Computed values

compound & symmetry & case & method & volume per atom [Å³/atom] & experimental value \\
\hline
Ta3TiC4 & Pm-3m & - & HSE06 hybrid DFT & 10.8 & - \\
MgP4O8 & P-1 & - & MACE-MPA-0 (machine-learned potential) & 14.7 & - \\
MnPt5Ga4 & P4/mmm & - & BEEF-vdW & 15.5 & - \\
Lu6In2N & Fm-3m & - & TM & 22.7 & - \\
Mg3Cd2ZnTe6 & P-4m2 & - & r2SCAN meta-GGA & 33.3 & - \\
TaIr3 & I4/mmm & - & GGA-PBEsol & 14.7 & TaIr3 (Pm-3m): volume 14.70 Å³/atom (diffraction) \\
ScAl2 & P6/mmm & - & GGA-PBEsol & 18.0 & - \\
MgMnSe2 & P-4m2 & ε_biax = -1% in the (001) plane & GGA-PBEsol & 25.1 & - \\